Simulation summary

With PBEsol, we obtain for CsRb₃H₄ (#221) a density of 2.982 g/cm³, a mean distance to the nearest neighbour of 3.014 Å, a lattice constant a of 6.028 Å, a mean distance from Rb to its 6 nearest neighbours of 3.014 Å and a mean distance from Cs to its 6 nearest neighbours of 3.014 Å. With LDA, we obtain for the (100) surface plane of PtNiAlAs (#31) (film thickness 7.4 Å) a work function of 4.97 eV. Calculations on InAlN₂ (#122) with r2SCAN (remark: doubtful: it includes the strain energy of another functional's geometry) yield an energy of formation of -0.87 eV per atom. Calculations on the (010) surface plane of HfTi (#8) (film thickness 4.6 Å) with PBEsol yield a surface energy of 1.98 J/m². With rev-vdW-DF2, we obtain for a nanosheet of TiSn₂Se₆ (#148) (1-layer) (remark: doubtful: it includes the strain energy of another functional's geometry) an energy of formation of -0.45 eV per atom. With PBEsol, we obtain for Rh substituting for Pt in Sr4PtO6 (R-3c) (1 in 4) a net spin moment of the cell of 1 μB and a largest spin moment on one atom of 0.517 μB. Experiment gives InN (P63mc) a volume of 15.39 Å³/atom (diffraction). Calculations on wurtzite indium(III) nitride with PET-MAD-S 1.6 (machine-learned potential) yield a volume of 15.5 Å³ per atom. With HSE06, we obtain for the (110) surface plane of zinc-blende mercuric selenide (film thickness 17.4 Å) an electron affinity of 5.05 eV.